DFT results

Formula	Symmetry	Case	Theory	Remark	Result	measured
hexagonal MoRh$_{5}$	P-62m	on the lattice of MoPd5	AM05	-	near-Fermi-level density of states (DOS, window half-width ≈ 0.2 eV) 1.242 states/eV per atom	-
monoclinic KZrPO$_{5}$	C2/c	-	r2SCAN	-	low-frequency dielectric constant 22	-
Cd4SSeTe2	P3m1	-	Stillinger-Weber (force field)	-	G$_{H}$ 25.13 GPa; Young's modulus E in the Hill approximation 64.23 GPa; elastic stiffness constant C$_{11}$ 81.27 GPa; elastic stiffness constant C$_{12}$ 31.89 GPa; elastic stiffness constant C$_{13}$ 29.37 GPa; elastic stiffness constant C$_{33}$ 90.24 GPa	-
rhombohedral KErS$_{2}$	R-3m	-	r2SCAN	not the ground state	theoretical VBM–CBM gap 1.3 eV	-
MgSeF	C2/m	-	vdW-DF-cx	-	theoretical VBM–CBM gap 0.0 eV	-
tetragonal AgCuSn	I4/mmm	-	LDA	-	bulk modulus K 101 GPa	-
Ag2CdSnSe4	I-42m	-	r2SCAN	doubtful: the gap is so narrow that the bands may be crossed or inverted	theoretical lowest direct band-gap energy E$_{dir}$ 0.144 eV	-
Be2Br3I	Cm	-	r2SCAN+D3(BJ)	-	formation enthalpy -1.2 eV per atom	-
tetragonal PdAl$_{4}$Si	I4$_{1}$/amd	-	WC	-	theoretical VBM–CBM gap 0.0 eV	-
monoclinic HfZrS$_{3}$Se	Pm	+1% uniaxial strain along [001]	PET-OMat-S+D3(BJ) (machine-learned potential)	without LO-TO splitting	highest phonon wavenumber at q = 0 (without LO–TO splitting) 317 1/cm	-
hexagonal RbAu$_{5}$	P6/mmm	-	PBEsol	-	phonon-limited basal-plane resistivity at 300 K 14.71 micro-ohm cm; phonon contribution to the c-axis resistivity at 300 K 7.983 micro-ohm cm; λ 0.266; electron MFP at 300 K 17.48 nm	-
cubic Mg$_{2}$Sc$_{6}$O	Fm-3m	-	PBEsol	-	formation enthalpy -0.7 eV per atom	-
half-Heusler ZrCoSb	-	-	PET-OMat-S (machine-learned potential)	-	formation enthalpy -0.8 eV per atom	-
rhombohedral Mg$_{2}$Cd$_{2}$BeTe$_{5}$	R3m	-	r2SCAN	-	formation enthalpy -0.7 eV per atom	-
rhombohedral Ag$_{3}$AuS$_{2}$	R-3m	-	LDA	doubtful: it includes the strain energy of another functional's geometry	formation enthalpy 0.0 eV per atom	-
Mg3Se2Te	I-4m2	-	PBEsol	-	G$_{H}$ 13.57 GPa; Young's modulus E in the Hill approximation 36.89 GPa; elastic stiffness constant C$_{11}$ 67.13 GPa; elastic stiffness constant C$_{12}$ 26.89 GPa; elastic stiffness constant C$_{13}$ 38.48 GPa	-
zinc-blende ZnS	F-43m	+2% biaxial strain in the (110) plane, other dimensions held	HSE06	-	theoretical lowest direct band-gap energy E$_{dir}$ 3.131 eV	ZnS (sphalerite, F-43m): band gap = 3.8 eV (p-type)
SrZnC2N4	Cmcm	-	PBEsol	-	conduction-band effective mass 1.10 m_0	-
BaCuAs2	Cmcm	-	HSE06	-	lowest optical phonon frequency at Γ (imaginary shown as negative) 66.30 1/cm	-
monoclinic lutetium titanate	C2/m	-	HSE06	-	theoretical lowest direct band-gap energy E$_{dir}$ 5.653 eV	-
rhombohedral Hg$_{7}$Se$_{4}$Te$_{3}$	R3m	on the lattice of Pb7Se4Te3	r2SCAN	-	average nearest-neighbor distance ⟨d$_{NN}$⟩ 2.655 Å; average of the 6 shortest interatomic distances from the Hg site 3.325 Å	-
hexagonal Ta$_{4}$N$_{2}$PAs	P-6m2	-	HSE06	-	formation enthalpy -0.7 eV per atom	-
zinc-blende boron phosphide	F-43m	+4.5% shear strain between [110] and [001]	HSE06	-	theoretical lowest direct band-gap energy E$_{dir}$ 3.714 eV; energy relative to the unstrained structure 14.58 meV/atom; shear stress component 8.964 GPa	BP (F-43m): smallest direct gap = 4.25 eV (film, photo- and electroreflectance)
Mg2ZnCd2O5	Imm2	-	HSE06	-	theoretical VBM–CBM gap 2.2 eV	-
rhombohedral MnZnSn$_{2}$O$_{6}$	R3	-	BEEF-vdW	-	total magnetic moment per atom 0.5 μB/atom	-
rhombohedral Mg$_{2}$Cd$_{2}$ZnTe$_{5}$	R3m	-	r2SCAN	-	elastic stiffness constant C$_{13}$ 26.42 GPa; elastic stiffness constant C$_{33}$ 69.60 GPa; elastic stiffness constant C$_{44}$ 12.86 GPa; ν (Hill average) 0.334; longitudinal sound velocity v$_{l}$ (polycrystalline) 3.520 km/s; polycrystalline transverse sound velocity 1.756 km/s	-
C2INO	P-1	on the lattice of C2BrNO	DD-RSH-CAM	-	theoretical lowest direct band-gap energy E$_{dir}$ 4.991 eV	-
rhombohedral Ir$_{4}$P$_{4}$Te$_{3}$S	R3	+1.5% biaxial strain in the (0001) plane	HISS	-	V/N 18 A^3/atom	-
BaSrCu3O5	Amm2	-3% biaxial strain in the (001) plane, other dimensions held	PBEsol	-	near-Fermi-level density of states (DOS, window half-width ≈ 0.2 eV) 0.313 states/eV per atom; average of the two in-plane principal stresses (tension taken as positive) -8.142 GPa	-
rhombohedral TaW$_{3}$Mo$_{3}$Al	R3	-	PET-OMAD-S (machine-learned potential)	-	G$_{H}$ 105.4 GPa; Young's modulus E in the Hill approximation 276.7 GPa; elastic stiffness constant C$_{11}$ 378.4 GPa; elastic stiffness constant C$_{12}$ 167.4 GPa; elastic stiffness constant C$_{13}$ 191.2 GPa; elastic stiffness constant C$_{33}$ 355.7 GPa	-
tetragonal AgCuIn$_{2}$Te$_{4}$	I-42m	-1% biaxial strain in the (001) plane	r2SCAN+D3(BJ)	-	energy relative to the unstrained structure 1.014 meV/atom; average of the two in-plane principal stresses (tension taken as positive) -0.520 GPa	-
trigonal InB$_{5}$P$_{3}$Sb$_{3}$	P3m1	-	r2SCAN	-	near-Fermi-level density of states (DOS, window half-width ≈ 0.4 eV) 0.137 states/eV per atom	-